Calculated properties

monoclinic ZrPtAg2O5 [C2] was studied in the learned potential PET-MAD, at its own relaxed structure and not DFT's, where its MLIP-relaxed volume equals 13.29 Å³/atom, its ML-potential energy of formation for structures optimised with the same potential equals -1.425 eV per atom and its ΔE_MLIP vs. competing phases (all phases MLIP-relaxed) equals 99 meV atom⁻¹.

cubic zinc monoantimonide [F-43m] was studied in the learned potential PET-MAD, at its own relaxed structure and not DFT's, where its MLIP-relaxed volume equals 27.48 Å³/atom, its ML-potential energy of formation for structures optimised with the same potential equals 0.057 eV per atom and its ΔE_MLIP vs. competing phases (all phases MLIP-relaxed) equals 140 meV atom⁻¹. When ZnSb (Pbca) is measured, the volume is 24.41 Å³/atom (diffraction). When ZnSb (rhombic, Pbca) is measured, the formation enthalpy is -19 kJ/mol, or -0.0985 eV/atom (298 K).